Simulation summary

formula & space group & case & functional & remark & net magnetization [μ_B/atom] & lab value \\
\hline
tetragonal Sc$_2$Ni$_{11}$AuIn$_2$ & I4/mmm, No. 139 & - & r²SCAN & - & 0.12 & - \\
monoclinic Co$_2$CuAl$_4$ & C2/m, No. 12 & - & r²SCAN & - & 0.32 & - \\
monoclinic Ag$_2$NiPbO$_4$ & P2/m, No. 10 & - & HISS & not the ground state & 0.25 & - \\
orthorhombic CoPd & Pmma, No. 51 & -1.5% biaxial strain in the (001) plane & rMS-RPBEl & - & 1.16 & unstrained CoPd (alloy, Fm-3m): saturation moment per atom 1.165 μB (magnetic induction) \\
trigonal Hg$_3$Mn$_3$Se$_2$Te$_4$ & P3m1, No. 156 & - & r²SCAN & - & 1.25 & - \\
monoclinic V$_3$Te$_2$Se$_2$ & C2/m, No. 12 & spins ferromagnetic & TM & - & 0.24 & - \\
orthorhombic RuCuCo & Pmm2, No. 25 & - & LDA (VWN) & - & 0.50 & - \\
beta-RbCrCl$_3$ & - & - & mBJ & - & 0.80 & - \\
tetragonal MnCoCdSi & P4mm, No. 99 & +3.6% biaxial strain in the (100) plane & PBEsol & - & 0.65 & - \\
monoclinic manganese tellurite & P2$_1$/c, No. 14 & - & HSE06 & not the ground state & 1.00 & - \\
RhCoPtAl & Pmmm & spins up-up-down & vdW-DF2 & doubtful: it relaxed to a cell whose proportions differ from the given one's by over 8% & 0.20 & - \\
MnTe2 & Cmce & +1.6% biaxial strain in the (001) plane, other dimensions held & r2SCAN+rVV10 & - & 1.06 & - \\